First-principles data

| formula | symmetry | case | method | remark | result | observed |
|---|---|---|---|---|---|---|
| GdCuO2 | R-3m | - | SevenNet-l3i5 (machine-learned potential) | - | elastic constant C44 12.59 GPa; Poisson's ratio (Hill average) 0.378 | - |
| InPu₂Ge | P4/mmm | - | DFT-LDA | not the ground state | net moment 0.0 μB/atom | - |
| SnHgPb₂Te₄ | R3m | - | HSE06 hybrid DFT | doubtful: it includes the strain energy of another functional's geometry | energy of formation -0.3 eV/atom | - |
| Na2Ni3O4 | Immm | - | MACE-MPA-0 (machine-learned potential) | - | lowest optical phonon at the zone centre (negative if imaginary) 61.29 cm⁻¹ | - |
| NiLaGe | P6₃/mmc | - | r2SCAN meta-GGA | - | density 7.051 g/cm³; mean distance to the nearest neighbour 2.662 Å; lattice constant a 4.134 Å; lattice constant c 8.599 Å; mean distance from the Ni site to its 3 nearest neighbours 2.387 Å | - |
| CuEuAs | I4₁md | - | DFT (PBEsol) | - | energy of formation -0.9 eV/atom | - |
| Cu3PSe4 | Pmn21 | +3% uniaxial strain along [100] | DFT (PBEsol) | - | volume 20 Å³/atom | unstrained Cu3PSe4 (Pmn21): volume = 20.39 Å³/atom (diffraction) |
| Au₂V | Cmcm | (010) biaxial strain, ε = +2.4% | PBEsol+DMFT | - | calculated band gap 0.0 eV | - |
| CuGa2PS2 | I-4m2 | +3% uniaxial strain along [001] | DFT (PBEsol) | - | volume 19 Å³/atom | - |
| iron palladium | R-3m | - | vdW-DF-cx | - | density of states within about 0.2 eV of the Fermi level 0.864 states/eV per atom; mean Fermi velocity 3.788 10⁵ m/s; spin polarisation near the Fermi level -68.17 %; largest spin moment on one atom 2.824 μB; energy relative to the CsCl type structure -65.19 meV/atom | FePd (P4/mmm): ordered moment = 2.9 μB (for Fe, neutron diffraction) |
| PtCuAsO | P4/nmm | - | r2SCAN meta-GGA | doubtful | density of states within about 0.2 eV of the Fermi level 0.452 states/eV per atom | - |
| MoTaAsP | Imm2 | +0.75% axial strain in the [100] direction | r²SCAN+rVV10 | - | density of states within about 0.2 eV of the Fermi level 0.356 states/eV per atom; mean Fermi velocity 5.073 10⁵ m/s | - |